DFT results

Compound  Space group  Case  expt.  Functional  Remark  Result
InPd  Pm$\bar{3}$m  -  -  SevenNet-l3i5 (machine-learned potential)  -  longitudinal speed of sound in a polycrystal 3.507 km/s; transverse speed of sound in a polycrystal 0.851 km/s; elastic Debye temperature 110.1 K
brookite (titanium dioxide)  -  +5.4% shear, axes [010] and [001]  unstrained TiO2 (brookite, Pbca): band gap = 3.0 eV  GFN1-xTB (tight binding)  -  calculated band gap 2.06 eV
WMoO6  Fm-3m  -  -  PBE  -  formation energy -1.99 eV per atom
SnSi3O8  C2  -2% biaxial strain in the (001) plane  -  PBE  -  energy relative to the unstrained cell 2.118 meV/atom; mean in-plane stress, positive in tension -0.773 GPa
Sc2GaN3  P-3m1  -  -  PBE0  -  calculated band gap 2.57 eV
NbTaP$_{2}$  Pmm2  -  -  PBEsol  -  volume 15.5 Å³ per atom
VSn2PtS8  -  sheet, -0.8% biaxial strain in its plane  -  PBEsol  -  magnetic moment 0.08 μB per atom
MoWS$_{4}$  -  two-dimensional crystal, uniaxial ΔL/L$_{0}$ = +1% along the in-plane direction orthogonal to a shortest lattice vector  -  HSE06@PBE  -  calculated band gap 2.18 eV
PtMo$_{2}$TiS$_{8}$  P3m1  biaxially strained by -1% in the (0001) plane  -  PBE+D3(BJ)  -  lattice constant a 3.195 Å; lattice constant c 23.65 Å; density 5.489 g/cm³; mean distance to the nearest neighbour 2.401 Å; shortest distance from Pt to its first shell of neighbours 2.344 Å; longest distance from Pt to its first shell of neighbours 2.500 Å
Fe$_{4}$Ir$_{4}$La$_{3}$B$_{6}$  Fmm2  -  -  PBEsol  -  density of states within about 0.4 eV of the Fermi level 0.527 states/eV per atom; spin polarisation near the Fermi level -28.64 %; largest spin moment on one atom 0.848 μB
SnSi4C5  R3m  -  -  GFN1-xTB (tight binding)  -  volume 11.7 Å³ per atom
Au$_{2}$RbNa  Fm$\bar{3}$m  -  -  r²SCAN+rVV10  -  density of states within about 0.2 eV of the Fermi level 0.064 states/eV per atom
Hg$_{4}$Te$_{3}$Se  P$\bar{4}$3m  -  -  LDA  doubtful  shear modulus (Hill average) 11.46 GPa; Young's modulus (Hill average) 31.88 GPa; elastic constant C11 57.09 GPa; elastic constant C12 44.54 GPa; elastic constant C44 17.14 GPa; Poisson's ratio (Hill average) 0.391
diniobium carbide (Nb$_{2}$C)  P$\bar{3}$m1  uniaxially strained by -0.75% along [11$\bar{2}$0]  -  PBE  -  mean transverse strain 0.230 %
CuAlSn2O6  R3  -  -  LDA+U  doubtful  density of states within about 0.2 eV of the Fermi level 0.068 states/eV per atom
hcp copper  P6$_{3}$/mmc  -  -  PBEsol  without LO-TO splitting  highest zone-center phonon 264 cm⁻¹
C15 Fe$_{2}$Zr  Fd$\bar{3}$m  -  ordered moment = 2.11 μB (single crystal, for Fe, 4.2 K, polarized and unpolarized neutron diffraction)  PBEsol  -  spin polarisation near the Fermi level -17.12 %; largest spin moment on one atom 1.710 μB
In$_{3}$Ag$_{3}$Au$_{2}$  Pmm2  uniaxially strained by -4.5% along [100]  -  PBEsol  doubtful  energy relative to the unstrained cell 8.064 meV/atom
ZrGeH$_{2}$  Pmm2  -  -  TPSS  -  density of states within about 0.4 eV of the Fermi level 0.370 states/eV per atom
germanium carbide (GeC)  P6$_{3}$/mmc  -  -  PBE+D3(BJ)  -  electron effective mass 0.49 electron masses
Co$_{6}$FeMn  Fm$\bar{3}$m  -  -  SevenNet-l3i5 (machine-learned potential)  -  shear modulus (Hill average) 72.75 GPa; Young's modulus (Hill average) 186.2 GPa; elastic constant C11 174.3 GPa; elastic constant C12 124.5 GPa; elastic constant C44 143.6 GPa; Poisson's ratio (Hill average) 0.280
Fe$_{3}$CsF$_{10}$  Pma2  -  -  r²SCAN  -  largest spin moment on one atom 4.270 μB
NbHf$_{3}$O$_{8}$  Pmm2  -  -  LDA  -  calculated band gap 0.00 eV
cubic strontium nickel molybdate  -  +2% biaxial strain in (001), no Poisson relaxation  Sr2NiMoO6 (I4/m): ordered moment = 1.88 μB (for Ni, at 20 K, by neutron diffraction, on a powder)  PBEsol  -  largest spin moment on one atom 1.563 μB; energy relative to the unstrained cell 9.533 meV/atom; mean in-plane stress, positive in tension 6.426 GPa